Simulation summary

According to MACE-MPA-0 (machine-learned potential), AgCuAuBr4 (silver copper gold bromide) (I-4, #82) (remark: doubtful: it relaxed to a cell whose proportions differ from the given one's by over 8%) has a highest zone-center phonon frequency of the computed cell of 157.6 1/cm. At the HSE level, the Ti-V-Mo-Fe compound Ti3V3MoFe (R3, #146) ((1,1) superlattice) shows a calculated energy band gap of 0.00 eV. According to PET-OMAD-S (machine-learned potential), hcp Pd has a volume per atom of 14.6 Å³ per atom. Experimentally, Pd (Fm-3m) has a volume of 14.75 Å³/atom (diffraction). According to GGA-PBEsol, CsScO2 (cesium scandium oxide) (R-3m, #166) has an elastic stiffness coefficient c33 of 207.9 GPa, an elastic stiffness coefficient c44 of 33.98 GPa, a highest zone-center phonon frequency of the computed cell of 496.4 1/cm, a Voigt-Reuss-Hill Poisson ratio ν_VRH of 0.263, an isotropic aggregate VP of 5.690 km s⁻¹ and a S-wave velocity of the polycrystalline material of 3.226 km s⁻¹. At the HSE level, YInCO (P63mc, #186) shows a D_calc of 6.193 g/cc, an average distance from each atom to its closest neighbor of 2.219 angstrom, a length of lattice vector a of 3.589 angstrom, a lattice parameter c of 11.14 angstrom and an average distance d_avg from In to the 4 nearest atoms of 2.235 angstrom. At the LDA level, Mg3ZnSeSTe2 (Pmm2, #25) ((1,1) superlattice) shows a hole conductivity effective mass (directional harmonic mean) of 0.574 m_0. According to GGA-PBEsol, the Sc-Fe-Ru-Co compound Sc8FeRuCo2 (P21212, #18) ((2,2) superlattice) has a mean density of states in a window of roughly ±0.4 eV centred on EF of 1.069 states/eV per atom. According to MACE-MPA-0 (machine-learned potential), the Ba-Ca-Mg compound BaCa2Mg (P4mm, #99) has a G_Hill of 8.98 GPa, an E_Hill of 22.86 GPa, an elastic stiffness coefficient c11 of 26.29 GPa, an elastic stiffness coefficient c12 of 10.08 GPa, an elastic stiffness coefficient c13 of 14.80 GPa and an elastic stiffness coefficient c33 of 19.05 GPa. According to r²SCAN, ZrTiSi2 (zirconium titanium silicide) (Pmn21, #31) has a volume per atom of 16.2 Å³ per atom. At the r²SCAN level, LaVN2 (P4/mmm) shows a mean density of states in a window of roughly ±0.4 eV centred on EF of 0.364 states/eV per atom. At the LAK level, NiAs-type AlP shows a formation energy from the elements of -0.35 eV per atom. Experimentally, AlP (zinc blende, F-43m) has a formation enthalpy of -167 kJ/mol (298 K). At the MS1 level, the Fe-Co-Ni compound FeCoNi2 (P4/mmm, #123) shows a mean density of states in a window of roughly ±0.4 eV centred on EF of 0.448 states/eV per atom, a near-EF spin polarization of -34.85 % and a highest spin moment of any atom of 2.930 μ_B. According to GGA-PBEsol, the Nb-Co-Al-Ga compound Nb2Co4AlGa (P4/nmm, #129) ((2,2) superlattice) has a magnetic moment per atom of 0.49 μB per atom. According to GGA-PBEsol, the Ta-V-Fe-Ru compound Ta4V2FeRu (P4/mmm, #123) ((2,2) superlattice) has a volume per atom of 14.9 Å³ per atom. At the GGA-PBEsol level, LaZrScSi (C2/m) (2 + 2 superlattice) shows a formation energy from the elements of -0.44 eV per atom. At the MACE-MPA-0 (machine-learned potential) level, the Ru-In-Sn compound RuInSn (P4/mbm, #127) ((1,1) superlattice) shows a G_Hill of 48.14 GPa, an E_Hill of 123.4 GPa, a Voigt-Reuss-Hill Poisson ratio ν_VRH of 0.282, an isotropic aggregate VP of 4.182 km s⁻¹, a S-wave velocity of the polycrystalline material of 2.305 km s⁻¹ and a Debye temperature from elastic constants of 279.7 K. According to PET-MAD-S 1.6 (machine-learned potential), C15 LaOs2 (Fd-3m) has a formation energy from the elements of -0.02 eV per atom. At the rSCAN level, the Ti-Mo-Ru-Ag compound Ti2MoRu4Ag (P4/mmm, #123) shows a calculated energy band gap of 0.00 eV. According to SevenNet-l3i5 (machine-learned potential), Co4Ni4N (I4/mmm) (1 + 1 superlattice) has a formation energy from the elements of -0.01 eV per atom. At the LDA level, Hf2TaNbMn4 (P4/mmm) (1 + 1 superlattice) shows a magnetic moment per atom of 0.00 μB per atom. According to r2SCAN+SOC, Hf4AgHgN2 (hafnium silver mercury nitride) (P-6m2, #187) ((1,1) superlattice) has a mean density of states in a window of roughly ±0.4 eV centred on EF of 0.387 states/eV per atom. According to r²SCAN, Li4AgAuSb2 (lithium silver gold antimonide) (P-4m2, #115) ((2,2) superlattice) has a D_calc of 6.735 g/cc, an average distance from each atom to its closest neighbor of 2.837 angstrom, a length of lattice vector a of 4.661 angstrom, a lattice parameter c of 13.08 angstrom, an average distance d_avg from Au to the 8 nearest atoms of 2.834 angstrom and an average distance d_avg from Ag to the 8 nearest atoms of 2.860 angstrom. According to HSE, Mo2SiP (Pmc21, #26) ((1,1) superlattice) has a formation energy from the elements of -0.45 eV per atom. At the r2SCAN-L level, the Rh-Pt-Ti-Al compound Rh2PtTi2Al2 (R3m, #160) ((1,1) superlattice) (remark: doubtful: it includes the strain energy of another functional's geometry) shows a formation energy from the elements of -0.90 eV per atom.